DFT results

When a freestanding sheet of PbHgSe2 is calculated with r2SCAN (remark: without LO-TO splitting), the top optical phonon is 164 cm-1.
We ran LDA on SnZnSeTe in R3m and found that its calculated band gap is 0.31 eV.
We ran PBEsol on CrVO4 in Cmmm, #65 (-3% strain along [001], no Poisson relaxation) and found that its net moment is 0.49 μB/atom.
When Ti4Ta4CN7 in Amm2, #38 is calculated with BLYP (remark: doubtful: it includes the strain energy of another functional's geometry), the energy of formation is -1.16 eV/atom.
When Au3PdCu4Sn4 in Amm2, #38 is calculated with PBEsol, the volume is 17.3 Å³/atom.
We ran GW (G0W0@PBE) on wurtzite BP in P63mc and found that its calculated band gap is 1.70 eV. Experiment gives BP (F-43m) a band gap of 2.0 eV (298 K).
When AuCuI2 in R3m, #160 (at a pressure of 1.5 GPa) is calculated with PBE, the lattice constant a is 4.364 Å, the lattice constant c is 21.91 Å, the density is 7.089 g/cm³, the mean distance to the nearest neighbour is 2.632 Å and the mean distance from the I site to its first shell of neighbours is 2.644 Å.
When In3ScO6 in R3, #146 (-2% equibiaxial strain in (0001)) is calculated with PBE, the lattice constant a is 5.413 Å, the lattice constant c is 15.01 Å, the density is 6.349 g/cm³, the mean distance to the nearest neighbour is 2.107 Å, the shortest distance from Sc to its first shell of neighbours is 2.069 Å and the longest distance from Sc to its first shell of neighbours is 2.205 Å.
When Na4PtPdC4 in P-3m1, #164 is calculated with PBEsol, the mean electron mass is 0.17 m_e.
We ran PBEsol on Hf2ZrTaO8 in Amm2, #38 (-4.5% strain along [010], no Poisson relaxation) and found that its mean distance to the nearest neighbour is 2.040 Å, its shortest distance from Zr to its first shell of neighbours is 2.060 Å and its longest distance from Zr to its first shell of neighbours is 2.322 Å.
When VTi2ZrN4 in P2/m (-2% biaxial strain in the (010) plane) is calculated with PET-OMat-S (machine-learned potential), the volume is 9.9 Å³/atom.
When rutile ZnF2 (ε_[001] = -1.5%, uniaxial) is calculated with PBE+D3, the volume is 11.9 Å³/atom. In the lab, unstrained ZnF2 (P42/mnm) shows a volume of 11.56 Å³/atom (diffraction).
We ran PBEsol on B3PAs2 in Imm2, #44 (+0.8% equibiaxial strain in (100)) (remark: without LO-TO splitting) and found that its top optical phonon is 759 cm-1.
When RbKFeF4 in P4/mmm, #123 is calculated with r2SCAN, the net moment is 0.00 μB/atom.
We ran PBEsol on ordered Sn0.75Si0.25O2 in Pmmm, #47 and found that its calculated smallest direct gap is 1.067 eV.
When YCu6Al6 in Immm, #71 is calculated with PBEsol+SOC, the calculated band gap is 0.00 eV.
We ran PBEsol on Sc4IrPtGa2 in R-3m, #166 and found that its volume is 17.4 Å³/atom.
We ran PBEsol on Ga3PAsSb in Cm, #8 and found that its longitudinal speed of sound in a polycrystal is 4.862 km/s, its transverse speed of sound in a polycrystal is 2.827 km/s and its elastic Debye temperature is 325.9 K.
We ran MACE-MPA-0 (machine-learned potential) on Na2NbBiO6 in R-3, #148 and found that its volume is 13.1 Å³/atom.
We ran SevenNet-l3i5 (machine-learned potential) on ordered Mg0.5Cd0.5S0.75Se0.25 in P3m1, #156 and found that its elastic constant C44 is 14.10 GPa.
When 9R Li in R-3m, #166 is calculated with PBEsol (remark: without LO-TO splitting), the top optical phonon is 283 cm-1.
We ran PBEsol on Sr2RuTaO6 in P4/mmm, #123 and found that its volume is 12.6 Å³/atom.
We ran PBEsol on NbWGe2 in Pmmm, #47 (at a pressure of 3 GPa) and found that its density of states within about 0.2 eV of the Fermi level is 0.580 states/eV per atom and its mean Fermi velocity is 6.224 10⁵ m/s.
When SiGe in P3m1 (-1% uniaxial strain along [1-100]) is calculated with PBE, the calculated band gap is 0.35 eV. When Si0.5Ge0.5 (alloy, amorphous) is measured, the optical gap is 1.45 eV (film, hydrogenated a-Si,Ge:H, about 50 at.% Ge, glow discharge, Tauc plot).